Calculated properties

Ge3Si3N8 (space group R3) (-0.8% (0001) biaxial strain) was studied in PET-MAD-S 1.6 (machine-learned potential), where its cell volume per atom equals 10.2 Å3/atom.

Within r²SCAN, SnSi5C6 (space group P3m1) is found to have a cell volume per atom of 11.2 Å3/atom.

Within GGA-PBE, PbZnSe2 (space group P3m1) (at a pressure of 2 GPa) is found to have a cell volume per atom of 29.2 Å3/atom.

GdGaAl2O6 (space group Cm) was studied in GGA-PBEsol, where its cell volume per atom equals 11.6 Å3/atom.

Within PBE+U, Gd2IrGe3 (space group P6_3/mmc) is found to have a cell volume per atom of 21.1 Å3/atom.

Within SevenNet-l3i5 (machine-learned potential), PtWSi (space group P-62m) (at a pressure of 3 GPa) is found to have a cell volume per atom of 15.2 Å3/atom.

Within GGA-PBEsol, Sc2TlPAs2 (space group P-6m2) is found to have a cell volume per atom of 26.7 Å3/atom.

Within PET-OMat-S (machine-learned potential), PbBi (space group Fm-3m) is found to have a cell volume per atom of 34.5 Å3/atom.

Within PET-OMAD-S (machine-learned potential), Zn2SSe (space group P3m1) is found to have a cell volume per atom of 20.8 Å3/atom.

Within LDA+U, seifertite (silica) is found to have a cell volume per atom of 7.5 Å3/atom. In the lab, SiO2 (P3221) shows a volume of 12.55 Å³/atom (diffraction).

Sc4Al3N7 (space group Immm) (-1.2% (001) biaxial strain) was studied in MACE-MPA-0 (machine-learned potential), where its cell volume per atom equals 10.1 Å3/atom.

Within SevenNet-0 (machine-learned potential), In2NP (space group R3m) is found to have a cell volume per atom of 20.8 Å3/atom.

ω-tantalum was studied in PET-OMat-S (machine-learned potential), where its cell volume per atom equals 18.7 Å3/atom. Experimentally, Ta (P-421m) has a volume of 18.44 Å³/atom (295 K, diffraction).

Ni5AuSn2 (space group Amm2) ([010] axis strained uniaxially by -3%) was studied in PET-OMat-S (machine-learned potential), where its cell volume per atom equals 13.8 Å3/atom.

NaP2BiSe6 (space group P21) (-1% biaxial strain in the (001) plane) was studied in MACE-MPA-0 (machine-learned potential), where its cell volume per atom equals 26.9 Å3/atom.

Within GGA-PBEsol, Zr2N2O (space group I4/mmm) is found to have a cell volume per atom of 17.6 Å3/atom.

M'-yttrium tantalate was studied in AM05, where its cell volume per atom equals 12.2 Å3/atom. In the lab, YTaO4 (P2/c) shows a volume of 12.22 Å³/atom (diffraction).

Ni4Cu3In7 (space group P3m1) was studied in GGA-PBEsol (remark: doubtful), where its cell volume per atom equals 19.1 Å3/atom.

Within PBE+D3(BJ), SnWN2Se2 (space group P4mm) is found to have a cell volume per atom of 18.0 Å3/atom.

Within GGA-PBEsol, Hf2CO (space group R-3m) is found to have a cell volume per atom of 12.0 Å3/atom.

Within GGA-PBEsol, Co4FePt3 (space group I4/mmm) is found to have a cell volume per atom of 12.5 Å3/atom.

ZrVN2 (space group P-6m2) was studied in GGA-PBE, where its cell volume per atom equals 10.4 Å3/atom.

Within GFN1-xTB (tight binding), GeSi3 (space group R3m) is found to have a cell volume per atom of 22.5 Å3/atom.

Within GGA-PBEsol, TiTa2Co9 (space group P4/mmm) is found to have a cell volume per atom of 11.3 Å3/atom.

HfGeO4 (space group P-4m2) was studied in AM05, where its cell volume per atom equals 10.4 Å3/atom. In the lab, HfGeO4 (I41/a) shows a volume of 10.34 Å³/atom (diffraction).

Within r2SCAN+rVV10, PbSn (space group P4/mmm) is found to have a cell volume per atom of 30.5 Å3/atom.

Within GGA-PBE, InGa3O6 (space group R3) is found to have a cell volume per atom of 10.8 Å3/atom.

B2 YAu (space group Pm-3m) was studied in GGA-PBEsol, where its cell volume per atom equals 22.3 Å3/atom. Experimentally, it has a volume of 22.54 Å³/atom (diffraction).

HfWAlC (space group P-6m2) was studied in GGA-PBEsol, where its cell volume per atom equals 14.5 Å3/atom.

Within GGA-PBE, InGaN2 (space group P3m1) (+2% (0001) biaxial strain) is found to have a cell volume per atom of 14.3 Å3/atom.

CdSnO2 (space group P4mm) (at 3 GPa) was studied in rev-vdW-DF2, where its cell volume per atom equals 15.9 Å3/atom.

Within r²SCAN, NaBiPI (space group R3m) is found to have a cell volume per atom of 29.7 Å3/atom.